First-principles data

Compound	Space group	Case	Method	Volume [Å³/atom]	expt.
α-Mg	-	-	PET-OMAD-S (machine-learned potential)	22	volume 23.79 Å³/atom (diffraction)
tetragonal Ti2Cd	No. 139	+1.6% (001) biaxial strain	MACE-MPA-0 (machine-learned potential)	19	unstrained Ti2Cd (I4/mmm): volume 18.36 Å³/atom (diffraction)
hcp Zn	P63/mmc	-	r2SCAN	14	volume 15.21 Å³/atom (diffraction)
zincblende ZnS	-	+3% (001) biaxial strain	PBEsol	20	unstrained ZnS (F-43m): volume 19.78 Å³/atom (diffraction)
body-centered cubic V	-	uniaxial strain ∥ [001]: +1.5%	PET-OMat-S (machine-learned potential)	13	unstrained V (Im-3m): volume 13.88 Å³/atom (diffraction)
hexagonal diamond Si	No. 194	-	GFN1-xTB (tight binding)	22	Si (Fd-3m): volume 20.02 Å³/atom (diffraction)
vacancy-ordered double perovskite Cs2SnI6	-	-	PBEsol	43	volume 43.67 Å³/atom (293 K, diffraction)
TaNbP2	P-6m2	-	r2SCAN	16	-
rhombohedral TiWGe	No. 160	-	PW91	16	-
AlSb	F-43m	at 0.5 GPa	WC	29	AlSb (F-43m) at ambient pressure: volume 28.86 Å³/atom (diffraction)
TaRe2	P-3m1	-	PBEsol	15	-
beta-cristobalite SiO2	I-42d	-	non-SCC DFTB (tight binding)	14	SiO2 (P3221): volume 12.55 Å³/atom (diffraction)
LiNiH2	P4/mmm	-	PBEsol	6	-
zinc-blende AlAs	F-43m	-	r2SCAN	23	volume 22.67 Å³/atom (diffraction)
CsCl-type CsBr	No. 221	-	LDA	35	-
orthorhombic LiC	No. 71	+1.6% (001) biaxial strain	WC	12	unstrained LiC (Immm): volume 11.99 Å³/atom (diffraction)
C15 ZrMo2	-	-2.4% (001) biaxial strain	PBEsol	17	unstrained ZrMo2 (Fd-3m): volume 18.20 Å³/atom (diffraction)
delta-Al3Ni2	-	uniaxial strain ∥ [0001]: +3%	r2SCAN	14	-
alpha-Mg3Bi2	No. 164	-	PBE	29	-
tetragonal CaGaC	No. 129	-	BLYP	19	-
CsCl-type LuAu	-	+3% (001) biaxial strain	PBEsol	22	unstrained LuAu (Pm-3m): volume 21.35 Å³/atom (diffraction)
zincblende ZnSe	-	+1.5% (001) biaxial strain	r2SCAN+D3(BJ)	23	unstrained ZnSe (F-43m): volume 22.55 Å³/atom (diffraction)
tetragonal ordered AlSb0.5P0.5	No. 115	-	PET-MAD-S 1.6+D3(BJ) (machine-learned potential)	24	-
rock-salt BaS	Fm-3m	+0.8% biaxial strain in the (001) plane	PBE+D3(BJ)	33	unstrained BaS (Fm-3m): volume 32.58 Å³/atom (diffraction)
rhombohedral B2PSb	No. 160	-	LAK	15	-
tetragonal ordered Ga0.5In0.5As	No. 115	-	PBEsol	25	-
Zr2AlN MAX phase	-	-	PET-OMAD-S (machine-learned potential)	16	-
tetragonal Nb2Si2C3	No. 139	-	PBEsol	11	-
epsilon-ZrH2	-	at a pressure of 16 GPa	LDA	8	ZrH2 (I4/mmm) at ambient pressure: volume 9.09 Å³/atom (diffraction)
MgAl2O4 spinel	No. 227	at a pressure of 1.5 GPa	PBEsol	9	MgAl2O4 (Fd-3m) at ambient pressure: volume 9.87 Å³/atom (diffraction)
hexagonal AgCu2Sn	No. 187	-	r2SCAN+D3(BJ)-ATM	18	-
cubic WGe2Ru	No. 225	-	PET-OMAD-S (machine-learned potential)	14	-